Calculated properties

We ran HSE06+D3(BJ) on MgV2F6 (C2/m) (remark: not the ground state) and found that its volume per atom is 12.2 Å3/atom.
When Cs2TeO4 (I4/mmm) is calculated with GGA-PBEsol (remark: doubtful: it relaxed to a cell whose proportions differ from the given one's by over 8%), the volume per atom is 18.1 Å3/atom.
Experiment gives O1 Sr1 (Fm-3m) a volume of 14.99 Å³/atom (diffraction). We ran WC on O1 Sr1 (P6₃/mmc, hexagonal) and found that its volume per atom is 16.6 Å3/atom.
When unstrained NiSi (Pnma) is measured, the volume is 12.09 Å³/atom (diffraction). We ran BEEF-vdW on orthorhombic NiSi (Pnma, orthorhombic) (-3% [001] uniaxial strain) and found that its volume per atom is 12.2 Å3/atom.
When Nb2 Si2 W1 (P4/mbm, tetragonal) is calculated with HISS, the volume per atom is 15.0 Å3/atom.
We ran r2SCAN+rVV10 on TiWSSe3 (P3m1) and found that its volume per atom is 20.5 Å3/atom.
When Al2 Bi3 Ga1 (Imm2, orthorhombic) is calculated with r2SCAN+SOC, the volume per atom is 32.4 Å3/atom.
When SrCd2Al3 (P6/mmm) is calculated with optB88-vdW, the volume per atom is 23.4 Å3/atom.
When As1 Cu3 Se4 (P4̄3m, cubic) is calculated with HSE, the volume per atom is 21.6 Å3/atom.
When unstrained AlAs (F-43m) is measured, the volume is 22.67 Å³/atom (diffraction). When zinc-blende AlAs (F-43m) (-2% biaxial strain in the (111) plane) is calculated with MACE-MPA-0+D3(BJ) (machine-learned potential), the volume per atom is 22.2 Å3/atom.
When Ti6N2O (P-31m) is calculated with SevenNet-0 (machine-learned potential), the volume per atom is 12.3 Å3/atom.
Experimentally, unstrained FeSi2 (P4/mmm) has a volume of 12.47 Å³/atom (diffraction). We ran HISS on linzhiite (FeSi₂) (biaxial ε_∥ = -2.4%, (001) plane) and found that its volume per atom is 11.3 Å3/atom.
Experiment gives VO2 (Pnma) a volume of 11.21 Å³/atom (diffraction). When paramontroseite VO2 (Pnma) is calculated with HISS, the volume per atom is 10.7 Å3/atom.
We ran PET-MAD-S 1.6 (machine-learned potential) on Al2 As1 Ga2 N3 (P3m1, trigonal) and found that its volume per atom is 13.2 Å3/atom.
We ran r²SCAN on LiS (P-1) and found that its volume per atom is 17.8 Å3/atom.
We ran LDA on Co1 Mo1 (P4/mmm, tetragonal) (biaxial ε_∥ = -2%, (001) plane) and found that its volume per atom is 11.9 Å3/atom.